First-principles data

At the DFT-r2SCAN level, VCo₃ [P6₃/mmc] (under biaxial strain of +1.5% in the (0001) plane) shows a unit-cell edge length a of 4.997 Å, a c of 11.91 Å, a volumetric mass density of 8.806 g cm⁻³, an average nearest-neighbor distance of 2.434 Å, a shortest V–neighbor distance in the first coordination shell of 2.425 Å and a longest V–neighbour distance in the first coordination sphere of 2.506 Å. Experiment gives unstrained VCo3 (P63/mmc) a = 5.032, c = 12.27 Å (diffraction).

According to DFT-r2SCAN, Ni2Au3CuSn6 [P-31m] (+1% biaxial strain in the (0001) plane) has a unit-cell edge length a of 7.266 Å, a c of 5.275 Å, a volumetric mass density of 10.22 g cm⁻³, an average nearest-neighbor distance of 2.645 Å, a shortest Au–neighbor distance in the first coordination shell of 2.637 Å and a longest Au–neighbour distance in the first coordination sphere of 2.889 Å.

At the DFT-r2SCAN level, Mg₂MoInO₆ [R3] (under biaxial strain of -1% in the (0001) plane) shows a unit-cell edge length a of 5.168 Å, a c of 14.20 Å, a volumetric mass density of 5.390 g cm⁻³, an average nearest-neighbor distance of 1.981 Å, a shortest Mg–neighbor distance in the first coordination shell of 1.992 Å and a longest Mg–neighbour distance in the first coordination sphere of 2.174 Å.

At the DFT-r2SCAN level, Hf₃SiC [Cmcm] shows a unit-cell edge length a of 3.420 Å, a cell length b of 11.03 Å, a c of 8.664 Å, a volumetric mass density of 11.70 g cm⁻³, an average nearest-neighbor distance of 2.360 Å and a shortest Hf–neighbor distance in the first coordination shell of 2.254 Å.

At the DFT-r2SCAN level, PdAg₂Cu₃Sn₆ [P3m1] shows a unit-cell edge length a of 4.187 Å, a c of 16.08 Å, a volumetric mass density of 8.334 g cm⁻³, an average nearest-neighbor distance of 2.661 Å, a shortest Pd–neighbor distance in the first coordination shell of 2.628 Å and a longest Pd–neighbour distance in the first coordination sphere of 2.828 Å.

At the DFT-PBEsol level, ordered Ge₁.₅Si₁.₅N₄ [R3] (under biaxial strain of +0.75% in the (0001) plane) shows a unit-cell edge length a of 9.447 Å, a c of 5.737 Å, a volumetric mass density of 4.653 g cm⁻³, an average nearest-neighbor distance of 1.772 Å, a shortest N–neighbor distance in the first coordination shell of 1.739 Å and a longest N–neighbour distance in the first coordination sphere of 1.864 Å.

According to r2SCAN+D3(BJ), C₂H₂N₆O₄ [P2₁/c] (external pressure of 6 GPa) has a unit-cell edge length a of 8.219 Å, a cell length b of 7.394 Å, a c of 9.189 Å, a volumetric mass density of 2.315 g cm⁻³, an average nearest-neighbor distance of 1.218 Å and a shortest C–neighbor distance in the first coordination shell of 1.082 Å. When C2H2N6O4 (P21/c) is measured, a = 9.213, b = 7.761, c = 10.18 Å (single crystal, 293 K, single-crystal X-ray diffraction, on the paper's own axes).

At the DFT-HSE06 level, HgSe [P3221] (+1.6% uniaxial strain along [1-100]) shows a unit-cell edge length a of 4.576 Å, a c of 9.914 Å, a volumetric mass density of 7.825 g cm⁻³, an average nearest-neighbor distance of 2.491 Å, a shortest Hg–neighbor distance in the first coordination shell of 2.489 Å and a longest Hg–neighbour distance in the first coordination sphere of 2.494 Å. In experiments on unstrained HgSe (tiemannite, F-43m), the density is 8.3 g/cm³.